C12H34Gd2N2O26P4 (P-1): theory against experiment

### Volume
| source | value | notes |
|---|---|---|
| r2SCAN+rVV10 | 9.21 Å³/atom | calculated |
| lab | 9.55 Å³/atom | 293 K, diffraction |